{"compound": "h-boron nitride", "space_group": "P6₃/mmc", "system": "+1.2% biaxial strain in the (0001) plane", "method": "GFN1-xTB (tight binding)", "atomic volume [Å³/atom]": 9.5, "experiment": "unstrained BN (P63/mmc): volume = 9.04 Å³/atom (diffraction)"}
{"compound": "AgGa₂Ge", "space_group": "P4/mmm", "system": "on the lattice of MgGa2Ge", "method": "r²SCAN", "remark": "doubtful: it relaxed to a cell whose proportions differ from the given one's by over 8%", "in-plane ρ_0 × λ (⊥ c) [10⁻¹⁶ Ω m²]": 8.072, "ρλ product along [001] [10⁻¹⁶ Ω m²]": 7.232}
{"compound": "Cs₂PbSb₂", "space_group": "Ibam", "method": "HISS", "theoretical E_g [eV]": 1.09}
{"compound": "P₂SSe₂", "space_group": "C2/m", "method": "PET-OMAD-S+D3(BJ) (machine-learned potential)", "remark": "doubtful: it relaxed to a cell whose proportions differ from the given one's by over 8%", "K_0 [GPa]": 43}
{"compound": "zinc indium telluride", "space_group": "P4̄2m", "method": "r²SCAN", "theoretical E_g [eV]": 1.15, "experiment": "ZnIn2Te4 (β, chalcopyrite type): band gap = 1.4 eV"}
{"compound": "AgAl₂O₃Br", "space_group": "Cm", "method": "r²SCAN", "lowest q = 0 optical phonon frequency ν_opt (minus sign if imaginary) [cm⁻¹]": 37.20}
{"compound": "CaLaAsTe", "space_group": "R3m", "system": "on the lattice of CaLaAsSe", "method": "r²SCAN", "lowest q = 0 optical phonon frequency ν_opt (minus sign if imaginary) [cm⁻¹]": 109.4, "average ε_∞": 9.301, "n_avg (long-wavelength limit, mean over directions)": 3.050}
{"compound": "Sc₆SbAs₂Se₃", "space_group": "C2/m", "method": "GGA-PBEsol", "atomic volume [Å³/atom]": 20.5}
{"compound": "Zr₂GeS₅Te", "space_group": "Cm", "method": "r2SCAN+rVV10", "atomic volume [Å³/atom]": 24.7}
{"compound": "TiVGe2Si2", "space_group": "C2", "method": "GGA-PBEsol", "density of states N(E) averaged over approximately E_F ± 0.2 eV [states/eV per atom]": 0.364, "free-carrier plasma energy averaged over all directions [eV]": 3.699, "direction-averaged ρλ [10⁻¹⁶ Ω m²]": 19.69}
{"compound": "2H-tungsten diselenide", "method": "HSE06+D3(BJ)", "remark": "doubtful: it includes the strain energy of another functional's geometry", "enthalpy of formation [eV/atom]": -0.61, "experiment": "formation enthalpy = -190 kJ/mol (at 298 K)"}
{"compound": "In4AlN2As3", "space_group": "R3m", "method": "r²SCAN", "lowest q = 0 optical phonon frequency ν_opt (minus sign if imaginary) [cm⁻¹]": 31.12}